Calculations on Sc3C2Cl in No. 164 with PBEsol yield an average volume per atom of 14.5 Å³/atom.
With PET-OMat-S (machine-learned potential), we obtain for NaBiSeTe in No. 156 an average volume per atom of 37.6 Å³/atom.
With rigid-ion Morse (force field), we obtain for rutile SnO2 (-1% uniaxial strain along [001]) an average volume per atom of 11.9 Å³/atom. Measurements on unstrained SnO2 (P42/mnm) find a volume of 11.92 Å³/atom (diffraction).
Calculations on W3MoC4 in No. 38 (+1.5% uniaxial strain along [100]) with PBE yield an average volume per atom of 10.6 Å³/atom.